Calculated properties

Task: estimate the MACE-MPA-0 (machine-learned potential) result for Al1 Ga1 N4 Sc2 (P4mm, tetragonal) (remark: without LO-TO splitting).
Answer: maximum zone-center phonon frequency (no LO-TO splitting) 686 cm^-1

Task: estimate the DFT-PBEsol result for K1 Se2 Sm1 (R-3m, rhombohedral) (pressure: 1.5 GPa).
Answer: average DOS within approximately ±0.2 eV of the Fermi level 2.272 states/eV per atom, mean Fermi velocity ⟨vF⟩ 0.531 10⁵ m/s, spin polarization around the Fermi energy 99.99 % and highest spin magnetic moment among all atomic sites 5.294 μ_B

Q: What does vdW-DF3-opt1 give for O1 Ta1 (R-3m, rhombohedral)?
A: The average volume per atom is 10.9 Å³/atom.
Measurements on O1 Ta1 (Fm-3m) find a volume of 10.81 Å³/atom (diffraction).

Q: What does DFT (LDA) give for TiNiAl4 (Amm2)?
A: The average volume per atom is 14.0 Å³/atom.

Task: estimate the PBE0 result for Hf2 N2 S1 (P-3m1, trigonal) (uniaxial strain ∥ [0001]: +2.25%).
Answer: calculated smallest valence-to-conduction band gap at the same k-point 3.826 eV

Q: What does r2SCAN+rVV10 give for NiWO4 (P2/c) (+1% biaxial strain in the (001) plane) (remark: not the ground state)?
A: The net magnetic moment μ is 0.33 μB/atom.

Q: What does r2SCAN+SOC give for Y2HfAs3 (P-3m1) (on the lattice of Y2HfP3)?
A: The average DOS within approximately ±0.2 eV of the Fermi level is 0.245 states/eV per atom.

Task: estimate the DFT-r2SCAN result for Cu1 Rh1 (R-3m, rhombohedral).
Answer: average DOS within approximately ±0.2 eV of the Fermi level 1.284 states/eV per atom, mean Fermi velocity ⟨vF⟩ 3.653 10⁵ m/s, direction-averaged Drude plasma frequency 7.195 eV, intraband plasma frequency ωp (E ∥ ab) 7.689 eV, c-axis Drude plasma frequency 6.088 eV and (ρλ)_avg over directions 5.032 10⁻¹⁶ Ω m²